Simulation summary

When HgTe (zinc blende, F-43m) is measured, the highest zone-centre phonon is 116 cm⁻¹ (film, 1.5 K, resonant Raman scattering). Stillinger-Weber (force field) predicts that HgTe (space group P42/mnm, tetragonal) (+1% (001) biaxial strain) (remark: without LO-TO splitting) has a highest optical phonon frequency at Γ of 200 cm^-1.
r2SCAN gives Hf2V2CN3 (space group Cmmm, orthorhombic) a ρ(300 K) of 43.0 micro-ohm cm.